{"formula": "LiCaH3", "sg": "Pm-3m", "xc": "PBEsol", "average volume per atom [Å³/atom]": 9.2}
{"formula": "ordered Mg₀.₂Zn₀.₈Se₀.₈Te₀.₂", "sg": "Imm2", "xc": "PET-MAD-S 1.6+D3(BJ) (machine-learned potential)", "average volume per atom [Å³/atom]": 24.1}
{"formula": "ordered Mg₀.₅Zn₀.₅S", "sg": "Cc", "xc": "HSE06", "average volume per atom [Å³/atom]": 21.2}
{"formula": "AlNi2Cu5", "sg": "C2/m", "case": "at 15 GPa", "xc": "PET-OMAD-S (machine-learned potential)", "average volume per atom [Å³/atom]": 10.5}
{"formula": "Y₃LuTe₂SeS", "sg": "Pm", "xc": "PBEsol", "average volume per atom [Å³/atom]": 24.4}
{"formula": "ordered Hg₀.₃₇₅Zn₀.₆₂₅S₀.₆₂₅Se₀.₃₇₅", "sg": "P3m1", "case": "-1% isotropic strain within the (0001) plane", "xc": "r2SCAN", "average volume per atom [Å³/atom]": 22.7}
{"formula": "Pd2PtNi3", "sg": "R-3m", "xc": "EAM (force field)", "average volume per atom [Å³/atom]": 12.8}
{"formula": "hexagonal CaH₂", "case": "starting from the Cmcm structure", "xc": "r2SCAN", "average volume per atom [Å³/atom]": 11.1, "experimental value": "CaH2 (Pnma): volume = 11.98 Å³/atom (diffraction)"}
{"formula": "CuAu-ordered CuInS₂", "case": "-1.6% isotropic strain within the (001) plane", "xc": "r2SCAN", "average volume per atom [Å³/atom]": 21.0, "experimental value": "unstrained CuInS2 (I-42d): volume = 21.20 Å³/atom (diffraction)"}
{"formula": "UPdAu₄", "sg": "F4̄3m", "xc": "vdW-DF-cx", "average volume per atom [Å³/atom]": 18.5}
{"formula": "ordered Hg₀.₅Cd₀.₅Se₀.₅Te₀.₅", "sg": "R3m", "xc": "LDA", "average volume per atom [Å³/atom]": 30.2}
{"formula": "Y₄Pd₃Pt", "sg": "P4/mmm", "xc": "MACE-MPA-0 (machine-learned potential)", "average volume per atom [Å³/atom]": 21.7}
{"formula": "Rb2PbSe2", "sg": "Ibam", "xc": "PET-OMAD-S (machine-learned potential)", "average volume per atom [Å³/atom]": 38.8}
{"formula": "ZrNb₂VN₄", "sg": "P2/m", "case": "ferromagnetically ordered", "xc": "r2SCAN", "average volume per atom [Å³/atom]": 10.8}
{"formula": "C₆Br₄O₆Ru₂", "sg": "C2/m", "xc": "r2SCAN+rVV10", "average volume per atom [Å³/atom]": 18.9}
{"formula": "CaTiSiGeO₇", "sg": "P1", "xc": "rigid-ion Morse (force field)", "average volume per atom [Å³/atom]": 12.1}
{"formula": "HfMo₂Si₃C₆", "sg": "P3m1", "xc": "PBEsol", "average volume per atom [Å³/atom]": 11.9}
{"formula": "Si₂CO₆", "sg": "C2", "xc": "PBEsol", "average volume per atom [Å³/atom]": 10.4}
{"formula": "TaNb₂VO₁₀", "sg": "Cm", "case": "P = 4 GPa", "xc": "r2SCAN", "average volume per atom [Å³/atom]": 12.7}
{"formula": "MoAg4", "sg": "I4/mmm", "xc": "EAM (force field)", "average volume per atom [Å³/atom]": 17.2}
{"formula": "ordered MgS₀.₂₅Se₀.₇₅", "sg": "Pmn2₁", "xc": "PBEsol", "average volume per atom [Å³/atom]": 25.2}
{"formula": "Au₅Zn₄Ge", "sg": "P4/mmm", "case": "P = 4 GPa", "xc": "HISS", "average volume per atom [Å³/atom]": 15.7}
{"formula": "Ca₂Pb₃O₈", "sg": "C2/m", "xc": "PBEsol", "average volume per atom [Å³/atom]": 15.2}
{"formula": "Gd₂CuPtAl₈Ge₄", "sg": "C2/m", "xc": "r2SCAN", "average volume per atom [Å³/atom]": 19.3}